DFT results

| Crystal | Space group | System | Method | Remark | Result | lab value |
|---|---|---|---|---|---|---|
| α-PbO2-type SnO2 | Pbcn, No. 60 | - | DFT-r2SCAN | - | E_f -1.85 eV atom⁻¹ | SnO2 (tetragonal, P42/mnm): formation enthalpy = -577.63 kJ/mol (298 K) |
| Ra2WO5 | Pnma, No. 62 | - | DFT-HSE06 | - | computed smallest valence-to-conduction band separation at the same k-point 4.29 eV | - |
| Ni2MnGa | I4/mmm, No. 139 | - | DFT-r2SCAN | - | bulk elastic modulus 166 GPa | Ni2MnGa (Fm-3m): bulk modulus = 133 GPa |
| Zr3Ta2Ga3 | P6_3/mcm, No. 193 | (0001) face | r²SCAN+rVV10 | - | electron work function 3.66 eV | - |
| Li2PtGe2 | I4_1/amd, No. 141 | - | DFT-r2SCAN | another defect is cheaper | formation energy of the most stable exchange antisite pair 1.09 eV | - |
| KTl3Se2 | C2/m, No. 12 | (101) face | r²SCAN+rVV10 | - | surface energy γ 0.25 J/m^2 | - |
| B1 ZnO | - | zinc self-interstitial (Zn(i)) | the study of a defect (r²SCAN, against HSE06's band edges) | - | formation energy of the defect with the Fermi level at mid-gap, under growth conditions that favour it 1.78 eV; formation energy of the interstitial with the Fermi level at midgap, referenced to the pure element 1.78 eV | - |
| GdNi3AlB | P6/mmm, No. 191 | (11-22) face | DFT-r2SCAN | - | electron work function 3.83 eV | - |
| Ga2SeS | R3m | - | G0W0 with spin-orbit coupling | - | computed VBM–CBM gap 2.55 eV | - |
| Hf2TiSi2 | P4/mbm, No. 127 | (201) face | DFT-r2SCAN | - | r2SCAN molecular adsorption energy of H2O -0.92 eV | - |
| Bi3ScO6 | R-3, No. 148 | - | G0W0@r²SCAN, before the exciton | - | computed G₀W₀ quasiparticle gap (excitonic effects neglected) 3.81 eV | - |
| Ag2HgSiO4 | Fmm2, No. 42 | - | DFT-r2SCAN | - | calculated density 7.34 g/cm3; signed distance to the hull of all other phases (positive above) 81 meV atom⁻¹; atomisation energy per atom 4.00 eV atom⁻¹ | - |
| Ta2V3C4 | C2/m, No. 12 | (31-2) face | BEEF-vdW, on RPBE's structures | - | BEEF-vdW-computed energy of adsorption for CO -1.51 eV | - |
| Y5Mo2O12 | C2, No. 5 | (10-1) face | r²SCAN+U+rVV10 | - | surface energy γ 1.58 J/m^2 | - |
| MgCdO2 | R-3m, No. 166 | - | r²SCAN+rVV10 | - | V/N 11.1 Å3/atom | - |
| Ti2VIn | P4/mmm, No. 123 | - | DFT-r2SCAN | - | E_f -0.19 eV atom⁻¹ | - |
| Zn16Ta7SbN24 | Pm, No. 6 | - | r²SCANh | - | V/N 12.6 Å3/atom | - |
| Ta5Nb2 | I4/mmm, No. 139 | - | RPBE | - | RPBE Ead(OH) -1.462 eV; ΔE(*H) − ΔE(*OH) (GGA-RPBE) 0.92 eV | - |
| CePd2Al2 | P4/nmm, No. 129 | - | DFT-r2SCAN | - | E_f -0.86 eV atom⁻¹ | - |
| Al4B6O15 | R3, No. 146 | - | DD-RSH-CAM | - | computed VBM–CBM gap 10.47 eV | - |
| TiNF | Pmmn, No. 59 | start: r²SCAN | GW (G0W0@r²SCAN) | - | computed VBM–CBM gap 1.87 eV | - |
| SrLaO | C2/m, No. 12 | - | r²SCAN+rVV10 | - | V/N 37.3 Å3/atom | - |
| Y3RhGa3 | C2/m, No. 12 | (20-1) face | RPBE | - | RPBE molecular adsorption energy of N2 -0.68 eV | - |
| Sr2CdBi2 | Cmc2_1, No. 36 | - | r²SCAN+rVV10 | - | V/N 34.9 Å3/atom | - |